{"compound": "wurtzite indium monophosphide", "space_group": "P6_3mc", "method": "GFN1-xTB (tight binding)", "remark": "without LO-TO splitting", "maximum zone-center phonon frequency (no LO-TO splitting) [cm^-1]": 336, "expt.": "InP (zinc blende, F-43m): highest zone-centre phonon = 302 cm⁻¹ (confocal micro-Raman)"}
{"compound": "CaWO4 (calcium wolframate)", "space_group": "I4_1/a", "system": "[001] axis strained uniaxially by -3%", "method": "PBEsol", "remark": "without LO-TO splitting", "maximum zone-center phonon frequency (no LO-TO splitting) [cm^-1]": 907, "expt.": "unstrained CaWO4 (scheelite, I41/a): highest zone-centre phonon = 912 cm⁻¹ (quoted from earlier observation)"}
{"compound": "MgAg2SnS4", "space_group": "P-42m", "system": "-3% biaxial strain in the (001) plane", "method": "r2SCAN", "remark": "without LO-TO splitting", "maximum zone-center phonon frequency (no LO-TO splitting) [cm^-1]": 372}
{"compound": "half-Heusler TiIrAs", "space_group": "F-43m", "method": "PBEsol", "remark": "without LO-TO splitting", "maximum zone-center phonon frequency (no LO-TO splitting) [cm^-1]": 256}
{"compound": "WCo3Al2", "space_group": "P4/mmm", "system": "(001)-plane biaxial strain: +1.5%", "method": "PET-OMat-S (machine-learned potential)", "remark": "without LO-TO splitting", "maximum zone-center phonon frequency (no LO-TO splitting) [cm^-1]": 372}
{"compound": "TaWMo4", "space_group": "Cmmm", "system": "(010)-plane biaxial strain: -3%", "method": "PET-OMat-S (machine-learned potential)", "remark": "without LO-TO splitting", "maximum zone-center phonon frequency (no LO-TO splitting) [cm^-1]": 282}
{"compound": "B2 CoGa", "system": "at p = 9 GPa", "method": "PET-OMAD-S (machine-learned potential)", "remark": "without LO-TO splitting", "maximum zone-center phonon frequency (no LO-TO splitting) [cm^-1]": 263}
{"compound": "GeS (germanium(II) sulfide)", "space_group": "P3m1", "system": "(0001)-plane biaxial strain: +2%", "method": "rev-vdW-DF2", "remark": "without LO-TO splitting", "maximum zone-center phonon frequency (no LO-TO splitting) [cm^-1]": 325}
{"compound": "BaCaAu2Zn2", "space_group": "P-3m1", "method": "PET-MAD-S 1.6 (machine-learned potential)", "remark": "without LO-TO splitting", "maximum zone-center phonon frequency (no LO-TO splitting) [cm^-1]": 187}
{"compound": "Ta2HfW5", "space_group": "P-4m2", "method": "HSE06", "remark": "without LO-TO splitting", "maximum zone-center phonon frequency (no LO-TO splitting) [cm^-1]": 206}
{"compound": "Be4SO3", "space_group": "Amm2", "system": "+2% biaxial strain in the (001) plane", "method": "PBEsol", "remark": "without LO-TO splitting", "maximum zone-center phonon frequency (no LO-TO splitting) [cm^-1]": 883}
{"compound": "SiBr2Cl", "space_group": "C2/m", "system": "at p = 1 GPa", "method": "LDA", "remark": "without LO-TO splitting", "maximum zone-center phonon frequency (no LO-TO splitting) [cm^-1]": 595}
{"compound": "VWS3Se", "space_group": "P3m1", "method": "r²SCAN+D3(BJ)", "remark": "without LO-TO splitting", "maximum zone-center phonon frequency (no LO-TO splitting) [cm^-1]": 434}
{"compound": "GaAl3N2Bi2", "space_group": "Cmm2", "method": "MACE-MPA-0 (machine-learned potential)", "remark": "doubtful: it relaxed to a cell whose proportions differ from the given one's by over 8%; without LO-TO splitting", "maximum zone-center phonon frequency (no LO-TO splitting) [cm^-1]": 663}
{"compound": "AgH4MoNS4", "space_group": "I-4", "method": "rVV10", "remark": "without LO-TO splitting", "maximum zone-center phonon frequency (no LO-TO splitting) [cm^-1]": 3238}
{"compound": "BaPdSiGe2", "space_group": "I4mm", "system": "(100)-plane biaxial strain: +3%", "method": "r2SCAN", "remark": "without LO-TO splitting", "maximum zone-center phonon frequency (no LO-TO splitting) [cm^-1]": 257}
{"compound": "ZrSnO4", "space_group": "Cmmm", "method": "PBEsol", "remark": "without LO-TO splitting", "maximum zone-center phonon frequency (no LO-TO splitting) [cm^-1]": 744}
{"compound": "ZrTe (zirconium monotelluride)", "space_group": "P4/nmm", "system": "(001) plane strained biaxially by +2.4%, remaining dimensions unchanged", "method": "LDA", "remark": "without LO-TO splitting", "maximum zone-center phonon frequency (no LO-TO splitting) [cm^-1]": 182}
{"compound": "Sc3As2S", "space_group": "P-3m1", "system": "(0001)-plane biaxial strain: +2.4%", "method": "PET-OMAD-S (machine-learned potential)", "remark": "without LO-TO splitting", "maximum zone-center phonon frequency (no LO-TO splitting) [cm^-1]": 296}
{"compound": "MgScHf", "space_group": "P3m1", "method": "HSE06", "remark": "without LO-TO splitting", "maximum zone-center phonon frequency (no LO-TO splitting) [cm^-1]": 233}
{"compound": "InGa3NSb3", "space_group": "P3m1", "method": "r2SCAN", "remark": "without LO-TO splitting", "maximum zone-center phonon frequency (no LO-TO splitting) [cm^-1]": 585}
{"compound": "inverse Heusler Co2NiGa", "method": "PBEsol", "remark": "without LO-TO splitting", "maximum zone-center phonon frequency (no LO-TO splitting) [cm^-1]": 260}
{"compound": "Au2CdSnS3Se", "space_group": "Cm", "system": "keeping the Ag2CdSnS3Se lattice", "method": "PET-MAD-S 1.6 (machine-learned potential)", "remark": "without LO-TO splitting", "maximum zone-center phonon frequency (no LO-TO splitting) [cm^-1]": 341}
{"compound": "CaAg2Zn2", "space_group": "I4/mmm", "method": "SG4", "remark": "without LO-TO splitting", "maximum zone-center phonon frequency (no LO-TO splitting) [cm^-1]": 217}